Calculated properties

formula & symmetry & system & method & remark & result & experimental value \\
\hline
CrSi$_2$ & Fddd & - & DFT-LDA & - & atomic volume 11 Å^3/atom & CrSi2 (P6422): volume 12.02 Å³/atom (diffraction) \\
Mg$_2$Y$_3$ & P4/mmm & - & PET-MAD-S 1.6 (machine-learned potential) & without LO-TO splitting & highest-frequency Γ mode without LO–TO splitting 227 cm⁻¹ & - \\
SrCuIn3 & I4mm & - & r2SCAN meta-GGA & - & DOS within ~0.2 eV of E$_F$ 0.356 states/eV per atom & - \\
Co$_4$Sn & R-3m & - & GGA-PBEsol & - & E$_f$ 0.4 eV atom⁻¹ & - \\
MgCd2Zn2O5 & P1 & -2% biaxial strain in the (001) plane & r2SCAN meta-GGA & - & distance from zinc to the furthest atom in its first coordination sphere 2.001 Å; strain perpendicular to the (001) plane 3.346 % & - \\
Sb$_2$S$_2$Se & Immm & - & GGA-PBEsol & - & E$_f$ -0.2 eV atom⁻¹ & - \\
YV$_2$Ru$_3$ & P4/mmm & 9 GPa & GGA-PBEsol & - & theoretical electronic band gap 0.0 eV & - \\
LuAlB$_2$O$_6$ & R-3 & - & MACE-MPA-0 (machine-learned potential) & without LO-TO splitting & highest-frequency Γ mode without LO–TO splitting 1204 cm⁻¹ & - \\